DFT results

According to r2SCAN+D3(BJ), Al4CuAg (P3m1, trigonal) (remark: doubtful) has a density of states within about 0.2 eV of the Fermi level of 0.331 states/eV per atom.
At the HSE06 level, chalcopyrite GaAgTe2 (+3% biaxial strain in the (110) plane) shows a computed band gap of 1.0 eV. Experimentally, unstrained GaAgTe2 (chalcopyrite, I-42d) has a band gap of 1.32 eV (direct).
At the r2SCAN level, TiSi5C6 (R3, rhombohedral) shows a hole mass (harmonic mean over directions) of 1.531 m_e.
According to r2SCAN+rVV10+SOC, VWSe2Te2 (P3m1) has a net magnetic moment of 0.2 μB per atom.
At the LDA level, Tl2MgCaBr3Cl3 (P1, triclinic) (remark: doubtful: it includes the strain energy of another functional's geometry) shows a formation energy of -1.7 eV per atom.
At the r2SCAN level, ScRhTe (F-43m) (+1.5% biaxial strain in the (001) plane) shows a computed smallest direct gap of 0.659 eV.
At the DD-PBE0 level, ordered AlAs0.5Sb0.5 (P-4m2, tetragonal) (-1% uniaxial strain along [110]) shows a computed smallest direct gap of 1.114 eV.
At the r2SCAN level, ordered In0.8Al0.2P0.2As0.8 (R3m, rhombohedral) shows a lowest optical phonon at the zone centre (negative if imaginary) of 35.10 cm⁻¹.
According to r2SCAN+D4, Al3As2Sb (Imm2, orthorhombic) (remark: doubtful) has a hole mass (harmonic mean over directions) of 0.254 m_e.
According to r2SCAN, ZrIr5P (P4/mmm) has a lattice constant a of 3.955 Å, a lattice constant c of 6.722 Å, a density of 17.11 g/cm³ and a mean distance to the nearest neighbour of 2.521 Å.
At the PBEsol level, ordered Ta0.5Nb0.5 (Cmmm, orthorhombic) shows a transverse speed of sound in a polycrystal of 2.032 km/s and an elastic Debye temperature of 262.3 K. In the lab, Ta0.5Nb0.5 (alloy, Im-3m) shows a Debye temperature of 260 K (calorimetric, low-temperature specific heat).
According to r2SCAN+D3(BJ), ordered YInSe2.5S0.5 (Cm, monoclinic) has a shortest distance from Se to its first shell of neighbours of 2.531 Å and a longest distance from Se to its first shell of neighbours of 2.770 Å.
At the PET-MAD-S 1.6 (machine-learned potential) level, GaKF3 (P-1, triclinic) shows a formation energy of -2.8 eV per atom.
At the PBEsol level, LaCoCu2 (R3m) shows a volume of 17 Å³ per atom.
At the PBEsol level, hcp Zn (P63/mmc, hexagonal) shows a computed band gap of 0.0 eV. Experiment gives it a band gap of 0 eV (a metal, no gap).
According to r2SCAN+D3(BJ)-ATM, Cs5F4Cl (C2/m, monoclinic) has a volume of 30 Å³ per atom.